Within r²SCAN, In3AlN2As2 (Cm) is found to have a cell volume per atom of 19.7 Å^3/atom. Cr5Si (Cmmm) (at 5 GPa) was studied in N12, where its cell volume per atom equals 11.1 Å^3/atom. Within GGA-PBEsol, LiRhSe2 (R-3m) is found to have a cell volume per atom of 18.0 Å^3/atom. NpGe3 (P4/mmm) was studied in GGA-PBEsol, where its cell volume per atom equals 17.9 Å^3/atom. palladium monotelluride (F-43m) was studied in rSCAN, where its cell volume per atom equals 27.0 Å^3/atom. Experimentally, PdTe (P63/mmc) has a volume of 21.17 Å³/atom (diffraction). Within GGA-PBEsol, bismuth tungsten oxide (Aea2) (-1.5% biaxial strain in the (001) plane) is found to have a cell volume per atom of 13.4 Å^3/atom. In experiments on unstrained Bi2WO6 (Pca21), the volume is 13.55 Å³/atom (diffraction). Within SevenNet-l3i5 (machine-learned potential), LuBiO2 (R-3m) (+0.75% uniaxial strain along [0001]) is found to have a cell volume per atom of 17.5 Å^3/atom. CdHg2S3 (Cc) was studied in SevenNet-0 (machine-learned potential), where its cell volume per atom equals 26.9 Å^3/atom. Within vdW-DF2, Pt3C (P6_322) is found to have a cell volume per atom of 15.1 Å^3/atom. Within GGA-PBEsol, Ba6Ni5Se15 (R32) is found to have a cell volume per atom of 24.3 Å^3/atom. Within PET-OMat-S (machine-learned potential), Pd10SeS7 (P1) is found to have a cell volume per atom of 17.3 Å^3/atom. Within PBE0, Mg2PN3 (Cmc21) is found to have a cell volume per atom of 10.7 Å^3/atom. When it is measured, the volume is 10.87 Å³/atom (diffraction). Within r²SCAN, V3Mo2Cr4 (P-3m1) (at 20 GPa) is found to have a cell volume per atom of 12.0 Å^3/atom. fcc Rn (started as fcc) was studied in rVV10, where its cell volume per atom equals 58.8 Å^3/atom. Within GGA-PBEsol, RuIn3 (P4_2/mnm) is found to have a cell volume per atom of 22.1 Å^3/atom. Mn2Co21B6 (Fm-3m) (-0.75% biaxial strain in the (001) plane) was studied in GGA-PBEsol, where its cell volume per atom equals 9.3 Å^3/atom. rock-salt germanium(II) selenide (Fm-3m) (at 2 GPa) was studied in vdW-DF, where its cell volume per atom equals 24.3 Å^3/atom. Measurements on GeSe (Pnma) at ambient pressure find a volume of 22.91 Å³/atom (diffraction). Within PET-OMat-S (machine-learned potential), trinickel aluminide (Cmmm) is found to have a cell volume per atom of 11.3 Å^3/atom. Within HSE06+D3, C16H24Cl2N2O4 (P-1) (-1% biaxial strain in the (001) plane) is found to have a cell volume per atom of 8.6 Å^3/atom. When unstrained C16H24Cl2N2O4 (P-1) is measured, the volume is 8.71 Å³/atom (100 K, diffraction). SrCaS2O8 (R-3) (-1.6% uniaxial strain along [0001]) was studied in r²SCAN, where its cell volume per atom equals 12.8 Å^3/atom. Within CHGNet 0.3.0 (machine-learned potential), brookite titanium(IV) oxide (-0.75% biaxial strain in the (001) plane) is found to have a cell volume per atom of 11.0 Å^3/atom. When unstrained TiO2 (Pbca) is measured, the volume is 10.72 Å³/atom (diffraction). Within rVV10, Co5CuAl4 (P4/mmm) is found to have a cell volume per atom of 11.6 Å^3/atom. SrMnSn (P4/nmm) was studied in r²SCAN, where its cell volume per atom equals 28.1 Å^3/atom. In the lab, it shows a volume of 27.89 Å³/atom (diffraction). Within PET-OMat-S (machine-learned potential), monoclinic zirconium(IV) oxide is found to have a cell volume per atom of 12.0 Å^3/atom. When it is measured, the volume is 11.88 Å³/atom (diffraction). Within HISS, Ti8N (P4_2/mnm) is found to have a cell volume per atom of 15.6 Å^3/atom. InGa3P4 (P3m1) (-1% biaxial strain in the (10-10) plane) was studied in GFN1-xTB (tight binding), where its cell volume per atom equals 22.9 Å^3/atom. strontium dibromide (R-3m) was studied in rev-vdW-DF2, where its cell volume per atom equals 36.3 Å^3/atom. Measurements on SrBr2 (P4/n) find a volume of 32.08 Å³/atom (diffraction). YGa3 (Pm-3m) (-2% biaxial strain in the (001) plane) was studied in LDA, where its cell volume per atom equals 17.5 Å^3/atom. Within r²SCAN, Mg4Zn4S7Se (P3m1) (+3% biaxial strain in the (10-10) plane) is found to have a cell volume per atom of 22.2 Å^3/atom. Within r²SCAN, GdRhP (I41md) is found to have a cell volume per atom of 18.8 Å^3/atom. Within BEEF-vdW, HfIr3 (Pm-3m) (at 2 GPa) is found to have a cell volume per atom of 15.6 Å^3/atom. As measured, HfIr3 (Pm-3m) at ambient pressure has a volume of 15.23 Å³/atom (diffraction). Within PET-OMat-S (machine-learned potential), Ti5Pb (Cmmm) (+1% biaxial strain in the (001) plane) is found to have a cell volume per atom of 18.5 Å^3/atom.